## PtCu2Al3 (P-3m1)
DFT (r2SCAN) results
V/N: 13.4 Å³/atom

## α-cristobalite GeO2 (P41212)
DFT (PBEsol) results
V/N: 14.9 Å³/atom
experiment: GeO2 (P42/mnm): volume 9.22 Å³/atom (diffraction)

## Rh<sub>8</sub>Fe<sub>2</sub>ZrHfMg<sub>4</sub> (I4/mmm)
PET-OMat-S (machine-learned potential) results
V/N: 15.2 Å³/atom

## In5GaAlN7 (R3m)
DFT (r2SCAN) results
V/N: 11.6 Å³/atom

## PbCa<sub>2</sub>Cl<sub>6</sub> (P-31m)
HSE06+D3 results
V/N: 29.8 Å³/atom

## ZnAg<sub>2</sub>SiS<sub>4</sub> (Pc)
hybrid DFT (HSE06) results
V/N: 21.1 Å³/atom

## Pb<sub>4</sub>Ni<sub>3</sub>Pt<sub>2</sub> (P3m1)
DFT (r2SCAN) results
V/N: 19.0 Å³/atom

## purple plague (AuAl2) (Fm-3m), +1% uniaxial strain along [110]
TM results
V/N: 17.9 Å³/atom
experiment: unstrained AuAl2 (Fm-3m): volume 18.00 Å³/atom (diffraction)

## cadmium sulfide (Cmcm)
rVV10 results
V/N: 22.6 Å³/atom
experiment: CdS (F-43m): volume 24.81 Å³/atom (diffraction)

## K2Ag2TiS4 (P2), C222 order with 50% unlike pairs
DFT (r2SCAN) results
V/N: 24.2 Å³/atom

## ZnPb<sub>4</sub>Se<sub>2</sub>Te<sub>3</sub> (I4mm)
r²SCAN+rVV10 results
V/N: 30.2 Å³/atom

## CaHF (P4/nmm)
PBEsol+D3 results
V/N: 12.9 Å³/atom

## CdLiLaAs<sub>2</sub> (P3m1)
PET-OMAD-S (machine-learned potential) results
V/N: 23.3 Å³/atom

## BaSrHg2P2 (P-3m1)
MS-PBEl results
V/N: 27.6 Å³/atom

## Ti5Pt4NiGe5 (R3m), at 6 GPa
PET-OMat-S (machine-learned potential) results
V/N: 16.8 Å³/atom

## Al<sub>3</sub>Pd<sub>4</sub>Hf (R-3m)
DFT (r2SCAN) results
V/N: 15.3 Å³/atom

## Co<sub>5</sub>Ti (F-43m), (001) in-plane biaxial strain of +2.25%
MACE-MPA-0 (machine-learned potential) results
V/N: 12.2 Å³/atom

## PbHg2Te3 (P-3m1)
DFT (PBEsol) results
V/N: 29.0 Å³/atom

## CBr3F3Ge (C2/m), at 2 GPa
r²SCAN+rVV10 results
V/N: 20.6 Å³/atom

## Au<sub>5</sub>Mo (P-62m)
SevenNet-l3i5 (machine-learned potential) results
V/N: 18.0 Å³/atom

## Fe<sub>2</sub>V<sub>3</sub>Nb<sub>3</sub> (C2/m)
PET-OMat-S (machine-learned potential) results
V/N: 14.5 Å³/atom

## Ni<sub>4</sub>PtSr (P-6m2)
SevenNet-l3i5 (machine-learned potential) results
V/N: 15.8 Å³/atom

## ZnIr<sub>3</sub>W<sub>2</sub> (P4/mmm)
MACE-MPA-0 (machine-learned potential) results
V/N: 14.8 Å³/atom

## Pb<sub>7</sub>SnSe<sub>4</sub>Te<sub>4</sub> (Pm)
rev-vdW-DF2 results
V/N: 31.6 Å³/atom

## Cr<sub>4</sub>Nb<sub>5</sub> (I4/mmm)
DFT (r2SCAN) results
V/N: 15.0 Å³/atom

## Hg<sub>3</sub>SeTe<sub>2</sub> (I-4m2)
DFT (PBEsol) results
V/N: 32.7 Å³/atom

## TiVCN (R3m)
DFT (r2SCAN) results
V/N: 9.3 Å³/atom

## Al<sub>3</sub>Ga<sub>2</sub>As<sub>4</sub>Sb (Imm2)
LAK results
V/N: 25.0 Å³/atom

## Y4CoCuS2 (Amm2)
WC results
V/N: 20.4 Å³/atom

## rhombohedral CuLaO<sub>3</sub>
DFT (PBEsol) results
V/N: 11.3 Å³/atom
experiment: volume 11.54 Å³/atom (diffraction)

## Pb<sub>2</sub>CaTe<sub>3</sub> (C2/m)
DFT (r2SCAN) results
V/N: 34.3 Å³/atom

## AlSrGeH (P3m1), (10-10) in-plane biaxial strain of +2%
DFT (r2SCAN) results
V/N: 20.0 Å³/atom